Calculated properties

Task: estimate the PET-MAD-S 1.6 (machine-learned potential) result for YScV2Si4S4 [I4mm] (+0.8% (001) biaxial strain).
Answer: cell volume per atom 16.3 A^3/atom

Task: estimate the LDA result for Ti [Fm-3m].
Answer: cell volume per atom 16.1 A^3/atom
When Ti (P63/mmc) is measured, the volume is 17.64 Å³/atom (diffraction).

Q: What does PET-OMAD-S (machine-learned potential) give for Mg2Cd2P2BrCl [C2] (+1% uniaxial strain along [010])?
A: The cell volume per atom is 27.3 A^3/atom.

Task: estimate the PET-MAD-S 1.6 (machine-learned potential) result for A15 V3Ir.
Answer: cell volume per atom 13.4 A^3/atom
Measurements on it find a volume of 13.70 Å³/atom (diffraction).

Q: What does LDA give for ordered Si0.5Ge0.5 [R-3m]?
A: The cell volume per atom is 21.0 A^3/atom.

Q: What does r2SCAN+D3(BJ) give for W2Nb2SSe7 [P3m1]?
A: The cell volume per atom is 20.9 A^3/atom.

Q: What does PET-MAD-S 1.6+D3(BJ) (machine-learned potential) give for PbLa2TiO6 [R-3] (at p = 1.5 GPa)?
A: The cell volume per atom is 14.5 A^3/atom.

Q: What does PBE give for BaTiF6 [R-3]?
A: The cell volume per atom is 21.5 A^3/atom.

Q: What does MACE-MPA-0 (machine-learned potential) give for Ti6AlSb [P-6m2] (at p = 7.5 GPa)?
A: The cell volume per atom is 16.3 A^3/atom.

Q: What does PBE give for NiSi2 [Fm-3m] (+1.2% biaxial strain in the (001) plane)?
A: The cell volume per atom is 13.6 A^3/atom.
As measured, unstrained NiSi2 (Fm-3m) has a volume of 13.17 Å³/atom (diffraction).

Task: estimate the GFN1-xTB (tight binding) result for GaB5N4P2 [Amm2].
Answer: cell volume per atom 12.8 A^3/atom

Task: estimate the GFN1-xTB (tight binding) result for Ga3AlP4 [Cm] (-1% biaxial strain in the (010) plane).
Answer: cell volume per atom 21.9 A^3/atom